Computed values

| Crystal | Space group | Case | Functional | Remark | Result | experiment |
|---|---|---|---|---|---|---|
| Zn2HgTe3 | Cc, #9 | - | PBEsol+D3(BJ) | doubtful: it includes the strain energy of another functional's geometry | formation energy per atom -0.09 eV atom⁻¹ | - |
| (010)-oriented Ga2Co3Mn surface | Cmmm, #65 | 5.9 Å film | r2SCAN | doubtful | electron work function 4.76 eV | - |
| GaZnPdRu | F-43m, #216 | neutral Zn_Ga defect, 32-atom cell, from the pure elements | r2SCAN | - | formation enthalpy 0.66 eV | - |
| GaCr6Ge | Pm-3, #200 | - | r2SCAN | - | calculated bandgap energy 0.00 eV | - |
| (100)-oriented Al6NiCo5 surface | P2/m, #10 | 6.0 Å film | HSE06 | doubtful: it includes the strain energy of another functional's geometry | specific surface energy 2.37 J m⁻² | - |
| Bi2AgPt | P-3m1, #164 | - | HSE12 | - | calculated bandgap energy 0.00 eV | - |
| Ga4Al2In2TeSe3S4 | Cm | - | r2SCAN+D3(BJ) | - | electron effective mass m* 0.18 m_0 | - |
| MoNbTa3S10 | Cm, #8 | P_S defect (site 7 of 10), 1 in 30 | rVV10 | - | substitution energy E_sub 2.06 eV | - |
| (110)-oriented BiSnAu surface | F-43m, #216 | 9.7 Å film | r2SCAN | - | specific surface energy 0.41 J m⁻² | - |
| stannite Cu2ZnSiTe4 | I-42m | Hf substituting for Cu, 1 in 10 | r2SCAN | - | a-axis lattice constant 6.011 Å; lattice constant c 12.12 Å; average distance from the dopant site to its 4 nearest neighbors 2.726 Å; ΔV_atom/V_atom 2.970 % | - |
| Zr5AgIn3 | P63/mcm | - | TASK | - | average DOS within approximately ±0.4 eV of the Fermi level 0.752 states/eV per atom | - |
| InS | Pnnm, #58 | Rh_S defect, 1 in 16 | r2SCAN+rVV10+SOC | - | calculated widest band gap in the vicinity of the Fermi level 0.981 eV; calculated E_LUMO − E_HOMO 0.000 eV | undoped InS (Pnnm): band gap 1.9 eV (single crystal, 300 K, optical measurements) |